Calculations on CaO₂ [Immm] (-1.5% isotropic strain within the (100) plane) with DFT-PBEsol yield a calculated Eg (direct) of 2.437 eV.
With evGW0@PBEsol, we obtain for CsRbLi2S2 [P4mm] a calculated Eg (direct) of 4.515 eV.
Calculations on ZnHg₂Cd₂Se₅ [Cm] (-0.75% isotropic strain within the (001) plane) with DFT-HSE06 yield a calculated Eg (direct) of 0.830 eV, an E(ε) − E(0) of 0.637 meV/atom and a half-trace of the in-plane stress tensor (compression negative) of -0.489 GPa.
With rev-vdW-DF2, we obtain for NbLi₅O₅ [C2/m] a calculated Eg (direct) of 3.333 eV.
With DFT (LDA), we obtain for HgNa₂SiS₄ [I4̄2m] (-4.5% [110] uniaxial strain) a calculated Eg (direct) of 1.748 eV.
With DFT-HSE06, we obtain for HInS₂ [R3m] a calculated Eg (direct) of 3.207 eV.
With DFT-r2SCAN, we obtain for Be3ZnSeTe3 [Pm] (+2% biaxial strain in the (100) plane, other dimensions held) a calculated Eg (direct) of 2.002 eV.
With DD-r2SCANH, we obtain for Ag₃PO₄ [I4̄2m] a calculated Eg (direct) of 3.399 eV.
Calculations on Al₄Se₃S₃ [Cm] (+1% [001] uniaxial strain) with EV93 yield a calculated Eg (direct) of 2.042 eV.
With r2SCAN0, we obtain for ZrHfN₂O [I4mm] a calculated Eg (direct) of 4.263 eV.
With HSE06+D3(BJ), we obtain for AgSbS₂ [Pnma] a calculated Eg (direct) of 2.177 eV, a directionally averaged hole effective mass (harmonic mean) of 1.312 m0, a G_VRH of 8.68 GPa, an E_VRH of 24.55 GPa, a ν_VRH of 0.414 and a longitudinal sound velocity vl (polycrystalline) of 3.276 km s⁻¹. Experiment gives AgSbS2 (miargyrite, monoclinic, Cc) a band gap of 1.72 eV (powder, diffuse reflectance spectroscopy).
Calculations on GeSi₃ [P3m1] (+2.4% isotropic strain within the (0001) plane) with LAK yield a calculated Eg (direct) of 0.931 eV.
Calculations on B₇P₂Bi₃Sb₂ [R3m] with DFT-HSE06 yield a calculated Eg (direct) of 0.738 eV and a directionally averaged hole effective mass (harmonic mean) of 0.212 m0.
Calculations on AuBO2 [Cc] (on the lattice of AgBO2) with M11 yield a calculated Eg (direct) of 7.065 eV.
Calculations on La2NbAsO8 [I-4m2] (+2% biaxial strain in the (100) plane, other dimensions held) with LAK yield a calculated Eg (direct) of 4.842 eV.
Calculations on CdZnTe2 [R3m] with DFT-r2SCAN yield a calculated Eg (direct) of 1.216 eV.
With DFT-HSE06, we obtain for Ga₂In₂AsP₂Sb [P2] (P = 0.5 GPa) a calculated Eg (direct) of 0.639 eV.
Calculations on Al₃PAsSb [Cm] (P = 1 GPa) with DFT-HSE06 yield a calculated Eg (direct) of 1.450 eV.
With DFT-HSE06, we obtain for La6MoS12 [R-3] a calculated Eg (direct) of 1.152 eV.
Calculations on ScTlFr₂Cl₆ [Fm3̄m] with PBEsol+SOC yield a calculated Eg (direct) of 3.234 eV.
Calculations on AlGa₃N₄ [I4̄2m] with mBJ yield a calculated Eg (direct) of 3.433 eV. Experimentally, AlGa3N4 (alloy, P63mc) has a band gap of 3.95 eV (film, 106 nm, 300 K, spectroscopic ellipsometry).
Calculations on InAsO₄ [I4̄] with DFT (LDA) yield a calculated Eg (direct) of 3.132 eV.
Calculations on SrCaSSe [R3m] with optB88-vdW yield a calculated Eg (direct) of 2.852 eV.
With DFT-HSE06, we obtain for SrPbMgO2ICl [Cm] (on the lattice of SrPbCdO2ICl) a calculated Eg (direct) of 4.097 eV.